Calculated properties

| formula | symmetry | method | average volume per atom [Å^3/atom] | experiment |
|---|---|---|---|---|
| cerium arsenide (CeAs) | Fm-3m, #225 | r2SCAN | 28.2 | volume = 27.82 Å³/atom (diffraction) |
| intermetallic NdRh2In7 | P4/mmm, #123 | r2SCAN | 22.7 | - |
| intermetallic Ir3Zn | Imm2, #44 | r2SCAN | 14.0 | - |
| MoGa4 | Im-3m | r2SCAN | 19.9 | - |
| cesium potassium platinum boride Cs2K2Pt2B | I4/mmm, #139 | r²SCAN+rVV10 | 44.8 | - |
| thorium zirconium iridium antimonide ThZrIr2Sb2 | P2_1/m, #11 | r²SCAN+D4 | 21.1 | - |
| intermetallic Mg2Zr3 | P-3m1, #164 | BEEF-vdW | 23.4 | - |
| příbramite (CuSbSe2) | Pnma | PBE | 24.6 | - |
| intermetallic NdCu3Al2 | Cmmm, #65 | r2SCAN | 16.3 | - |
| Pb3ZnSi5O14 | P321 | r2SCAN | 12.7 | - |
| BiAl3O6 | P-3 | r²SCAN+D4 | 11.4 | - |
| Ta3BS | Cmcm | r²SCAN+rVV10 | 14.6 | - |
| lutetium copper oxide LuCuO2 | R-3m, #166 | r2SCAN | 14.6 | - |
| AcIrGaSn2 | I4mm | r2SCAN | 24.1 | - |
| cesium iridium silicide CsIr2Si2 | I4/mmm, #139 | PBE | 24.6 | - |
| cadmium bromide (CdBr2) | I-42d, #122 | r²SCAN+rVV10 | 32.6 | - |
| magnesium nickel germanide MgNi2Ge | Fm-3m, #225 | r2SCAN | 12.5 | - |
| intermetallic LaIrAl | Pnma, #62 | r2SCAN | 21.0 | - |
| Cs2Pd2Pt | R-3m | r2SCAN | 41.1 | - |
| Th2HfTe3S3 | P-62m, #189 | r²SCAN+rVV10 | 24.5 | - |
| Na2BaV4N8 | P4mm | r2SCAN | 14.7 | - |
| HfNF | R-3m, #166 | r²SCAN+D4 | 13.0 | - |
| tin molybdenum fluoride Sn7MoF32 | P4/mmm, #123 | optB86b-vdW | 13.4 | - |
| intermetallic Hf3Rh4Cd2 | I4/mmm, #139 | r²SCAN+rVV10 | 17.2 | - |